First-principles data

Crystal  Symmetry  Case  Method  Remark  Result  expt.
Pt₇Au  Fm3̄m, No. 225  -  SevenNet-l3i5 (machine-learned potential)  -  bulk elastic modulus 228 GPa  -
W₂MoN₃  Amm2, No. 38  neutral antisite molybdenum on the tungsten sublattice (site 2 of 2), 30-atom supercell, referenced to the pure elements  LAK  doubtful: it includes the strain energy of another functional's geometry  formation energy -0.58 eV  -
ordered Hf₀.₅Zr₀.₅O₂  I4₁/a, No. 88  yttrium substituting for zirconium, substitution level 1/4  WC  -  M_tot per cell 0.920 μ_B; max. atomic spin moment ms 0.111 μ_B  -
In3GaN4  P3m1  S substituting for N (site 2 of 4), 1 in 16  GGA-PBEsol  -  computed electronic gap between occupied and empty levels 0.000 eV  -
Sn₃CdSeTe₃  Pmmm, No. 47  -  GGA-PBEsol  -  lattice constant a 4.343 angstrom; b lattice parameter 6.150 angstrom; c-axis lattice parameter 8.587 angstrom; mass per unit volume 6.736 g/cm³; average nearest-neighbor distance 3.011 angstrom; average nearest-neighbor distance around Sn (CN = 6) 3.077 angstrom  -
(100) WMo₅ surface  P2/m, No. 10  10.8 Å slab  EAM (force field)  -  γ_surf 2.83 J/m^2  -
W₃S₄Se₂  P3m1, No. 156  neutral interstitial selenium, 36-atom host supercell  PBE0@PBE  -  computed largest spacing between adjacent energy levels near the Fermi level 1.397 eV; computed electronic gap between occupied and empty levels 1.397 eV  -
NiFe  R3̄m, No. 166  -  GGA-PBEsol  -  total magnetic moment per atom 1.57 μB per atom  Fe0.5Ni0.5 (alloy, Fm-3m): saturation moment per atom = 1.69 μB (experimental value quoted from Swartzendruber et al.)
Ge₂SbGaTe₅  P3m1, No. 156  -  r²SCAN  -  computed energy band gap 0.00 eV  -
(100) TiSi2-type TiGe₂ surface  -  8.7 Å slab  GGA-PBEsol  -  average nearest-neighbor distance 2.550 angstrom; film thickness (nucleus to nucleus) 7.352 angstrom; closest atom–atom distance 2.496 angstrom  -
(112̄0) hexagonal MoP surface  -  8.0 Å slab  GGA-PBEsol  -  average nearest-neighbor distance 2.399 angstrom; film thickness (nucleus to nucleus) 6.651 angstrom; closest atom–atom distance 2.368 angstrom  -
KHg2  Imma  (110) surface, 6.5 Å film  r²SCAN  -  γ_surf 0.31 J/m^2  -
ZnGeN₂  R3m, No. 160  -  HSE06+D3(BJ)  -  computed direct gap Eg,dir 0.274 eV  ZnGeN2 (orthorhombic, Pna21): band gap = 3.3 eV (direct)
(001) NiNbO₄ surface  P2/c, No. 13  5.0 Å slab  optB88-vdW  -  ionization potential 6.73 eV  -
AgPt3Au2  C2  -  r²SCAN  -  near-Fermi-level density of states (DOS, window half-width ≈ 0.2 eV) 0.616 states/eV per atom  -
ZnCd₃Se₂Te₂  P3m1, No. 156  aluminum substituting for cadmium (next to 4 Te), substitution level 1/12  GGA-PBE  -  substitutional energy 0.41 eV  -
LaAgHf2O6  Pmn21  neutral O interstitial, 40-atom cell, from the pure elements  SevenNet-l3i5+D3(BJ) (machine-learned potential)  -  formation energy 1.16 eV  -
Al₆SbAs₄P  Cm, No. 8  -  SevenNet-0 (machine-learned potential)  -  VRH shear modulus G 29.83 GPa; E_VRH 78.03 GPa; ω_max(Γ) of the simulation cell 369.1 cm-1; Voigt-Reuss-Hill Poisson ratio ν_VRH 0.308; theoretical Vickers hardness (Hv, empirical model) 4.505 GPa; longitudinal acoustic velocity (polycrystalline average) 5.503 km s⁻¹  -
MoS2  -  Br substituting for S in a sheet, 1 in 24  optB88-vdW  doubtful  E_vac − EF 4.49 eV  -
Ti₃SiO₈  Immm, No. 71  -  GGA-PBEsol  -  ω_max(Γ) of the simulation cell 824.8 cm-1  -
Sn₃SSe₅  Cm, No. 8  2D slab, 1L  PBE+D3(BJ)  -  cleaving energy 0.35 J/m^2  -
MnFeCo  I4mm, No. 107  -  GGA-PBEsol  without LO-TO splitting  highest Γ-point phonon frequency 294 cm-1  -
(100) NaPd₃ surface  I4/mmm, No. 139  5.9 Å slab  GGA-PBEsol  -  computed energy band gap 0.00 eV  -
γ-CuCl  -  -  GGA-PBE  -  computed energy band gap 0.66 eV  band gap = 3.4 eV
(001) NaCl-type LuBi surface  -  12.3 Å slab  vdW-DF-cx  -  γ_surf 0.72 J/m^2  -
(010) InS surface  Pnnm, No. 58  10.7 Å slab  GGA-PBE  -  E_vac − EF 4.28 eV  -
MgCdZn2O4  P3m1  -  GGA-PBE  -  atomic volume 13.4 A^3/atom  -
Ti₃NbC₂  Imm2, No. 44  neutral niobium-site vacancy, 24-atom supercell, referenced to the pure elements  r²SCAN  -  formation energy 4.31 eV  -
Mn2Fe2Co  Cm  (010) surface, 3.6 Å film  r²SCAN  -  near-Fermi-level density of states (DOS, window half-width ≈ 0.2 eV) 0.637 states/eV per atom; spin polarization P close to the Fermi level -49.20 %; max. atomic spin moment ms 3.779 μ_B  -
HgTe  -  (110) slab, ~12 Å thick, outermost Te replaced by Se  HSE06@PBE  -  computed direct gap Eg,dir 0.717 eV  -
WS2  -  sheet  HSE06  -  ionization potential 6.10 eV  -
(110) FeCoB surface  Fmmm, No. 69  5.3 Å slab  GGA-PBEsol  -  γ_surf 3.07 J/m^2  -